Calculations on In₃PSb₂ in Imm2 (-0.75% uniaxial strain along [100]) with revPBE yield a volume of 33 Å³ per atom. Calculations on cubic strontium hafnium oxide with PET-OMat-S (machine-learned potential) yield a volume of 14 Å³ per atom. With DFT (LDA), we obtain for Sn2SSe in Amm2 (-1% biaxial strain in the (001) plane) a volume of 23 Å³ per atom. Calculations on trigonal elemental selenium with DFT-PBE (remark: doubtful: it relaxed to a cell whose proportions differ from the given one's by over 8%) yield a volume of 30 Å³ per atom. In experiments on it, the volume is 27.10 Å³/atom (diffraction). Calculations on MoReSe4 in P-6m2 with PBE+D3(BJ) yield a volume of 19 Å³ per atom. Calculations on SiSn in P6₃/mmc with GFN1-xTB (tight binding) (remark: doubtful: it relaxed to a cell whose proportions differ from the given one's by over 8%) yield a volume of 19 Å³ per atom. Calculations on AlAsGaSb in P3m1 (+0.5% uniaxial strain along [1-100]) with DFT (r2SCAN) yield a volume of 26 Å³ per atom. Calculations on AsGaTa in C2 with DFT-PBEsol yield a volume of 16 Å³ per atom. Calculations on CoNi₂Si₆ in Immm (-2% uniaxial strain along [010]) with PET-MAD-S 1.6 (machine-learned potential) yield a volume of 13 Å³ per atom. Calculations on bcc indium metal with SevenNet-l3i5 (machine-learned potential) yield a volume of 28 Å³ per atom. In experiments on In (I4/mmm), the volume is 25.49 Å³/atom (diffraction). With CHGNet 0.3.0 (machine-learned potential), we obtain for Al₄CoNi₃ in R3̄m (-1.5% biaxial strain in the (0001) plane) a volume of 12 Å³ per atom. Calculations on AlBP₂ in P1 (Cm order) with DFT-PBEsol yield a volume of 16 Å³ per atom. Calculations on Hf₂N₆Ti₃Zr in Cm (+2% biaxial strain in the (001) plane) with rev-vdW-DF2 yield a volume of 11 Å³ per atom. Calculations on GaIn₃Te₄ in I422 (at 0.5 GPa) with PET-OMat-S (machine-learned potential) yield a volume of 32 Å³ per atom. Calculations on O₄RuTi in P4̄2₁m (+0.5% uniaxial strain along [001]) with DFT-PBE yield a volume of 11 Å³ per atom. With DFT (r2SCAN), we obtain for zinc-blende iron mononitride in F4̄3m (-2.4% biaxial strain in the (001) plane) a volume of 9 Å³ per atom. In the lab, unstrained FeN (F-43m) shows a volume of 9.99 Å³/atom (diffraction). With DFT-PBEsol, we obtain for elemental tin (Sn) in Imma a volume of 27 Å³ per atom. Experimentally, Sn (I41/amd) has a volume of 27.06 Å³/atom (298 K, diffraction). With PBE+U, we obtain for CoF₄Pb in I4/mcm a volume of 16 Å³ per atom. With SevenNet-l3i5 (machine-learned potential), we obtain for Ge₅SiSn₂ in P3m1 a volume of 26 Å³ per atom. With DFT-PBE, we obtain for B2 CuZr a volume of 17 Å³ per atom. Calculations on 21R-carborundum with PET-OMAD-S (machine-learned potential) yield a volume of 10 Å³ per atom. Measurements on SiC (P3m1) find a volume of 10.35 Å³/atom (diffraction). With DFT-PBE, we obtain for HfZr2TiO8 in Cmm2 a volume of 12 Å³ per atom. With DFT-PBE, we obtain for rock-salt titanium(III) nitride (-3% uniaxial strain along [001]) a volume of 9 Å³ per atom. As measured, unstrained TiN (Fm-3m) has a volume of 9.51 Å³/atom (diffraction). Calculations on rutile HfO2 in P42/mnm with SCAN yield a volume of 12 Å³ per atom. In the lab, HfO2 (P21/c) shows a volume of 11.53 Å³/atom (diffraction).